First-principles data

formula; symmetry; system; method; remark; result; experimental value
Au; Im-3m; -; SevenNet-l3i5 (machine-learned potential); -; volume 18.3 Å³/atom; Au (Fm-3m): volume = 16.96 Å³/atom (diffraction)
Hf3Zr4N7; C2/m; +2% biaxial strain in the (100) plane; DFT (LDA); -; "density of states within about 0.4 eV of the Fermi level 0.309 states/eV per atom; energy relative to the unstrained cell 14.10 meV/atom; mean in-plane stress, positive in tension 9.752 GPa"; -
LuTaO4; P-4m2; at 3 GPa; GW (G0W0@PBE); doubtful: the step to a band edge, which was taken from another method's bands, may not hold here; calculated band gap 2.20 eV; -
hexagonal CdSe; -; -; r2SCAN+D3(BJ); -; "elastic constant C33 83.56 GPa; elastic constant C44 12.37 GPa; Poisson's ratio (Hill average) 0.377; longitudinal speed of sound in a polycrystal 3.607 km/s; transverse speed of sound in a polycrystal 1.602 km/s; elastic Debye temperature 176.4 K"; C33 = 83.55 GPa (hexagonal, single crystal, 298 K), C44 = 13.2 GPa, Poisson's ratio = 0.37, longitudinal speed of sound = 3.86 km/s (300 K), transverse speed of sound = 1.622 km/s (polycrystal, 295 K, ultrasonic pulse-echo), Debye temperature = 181.7 K (at 0 K)
HfTi2N3; C2/m; -; PET-OMat-S (machine-learned potential); -; bulk modulus 255 GPa; -
Y2O2Te; I4/mmm; +2% biaxial strain in the (001) plane; DFT-PBEsol; -; "lowest optical phonon at the zone centre (negative if imaginary) 61.27 cm⁻¹; mean electronic relative permittivity 7.410; long-wavelength refractive index (mean over directions) 2.722; birefringence (extraordinary less ordinary index) -0.432"; -
CuAl3; P4/mmm; -; DFT-PBE; -; volume 15.1 Å³/atom; -
Ir2MnF12; I-42d; -; PBE+U; -; volume 16.4 Å³/atom; -
ZnTiCO; R3m; -; PET-OMat-S (machine-learned potential); without LO-TO splitting; highest zone-center phonon frequency 742 cm-1; -
SnSiO4; R-3m; at 4 GPa; DFT (r2SCAN); -; mean electron effective mass 0.60 m_e; -
HfN; F-43m; +2% biaxial strain in the (110) plane, other dimensions held; DFT-PBEsol; -; "density of states within about 0.2 eV of the Fermi level 0.333 states/eV per atom; mean Fermi velocity 7.302 10⁵ m/s; energy relative to the unstrained cell 15.68 meV/atom; mean in-plane stress, positive in tension 8.791 GPa"; -
CoAl2; Fddd; -; PET-OMat-S (machine-learned potential); -; "shear modulus (Hill average) 43.95 GPa; Young's modulus (Hill average) 116.5 GPa; Poisson's ratio (Hill average) 0.326; longitudinal speed of sound in a polycrystal 6.170 km/s; transverse speed of sound in a polycrystal 3.136 km/s; elastic Debye temperature 434.3 K"; -